## trigonal Ba2NF [#164]
GGA-PBEsol results
direction-averaged hole mass mh (harmonic mean): 1.949 m_0

## 2H-TaS2
DFT-LDA results
ΔEf: -1.34 eV/atom
experimental value: formation enthalpy -354 kJ/mol, or -1.223 eV/atom (powder, Kubaschewski's thermochemical tables)

## high quartz (SiO2), (0001)-plane biaxial strain: +1.6%
GGA-PBEsol results
lattice parameter a: 5.167 Å
c lattice constant: 5.458 Å
crystallographic density Dx: 2.372 g/cm3
avg. NN distance rNN: 1.621 Å
distance from silicon to the closest atom in its first coordination shell: 1.621 Å
maximum first-shell Si–neighbour separation r_max: 1.621 Å
experimental value: unstrained SiO2 (β-quartz, P6222): a = 4.999, c = 5.459 Å, density 2.53 g/cm³

## LaRu3Pb2 [P6/mmm], at 3 GPa
GGA-PBEsol results
cell volume per atom: 20.1 Å³/atom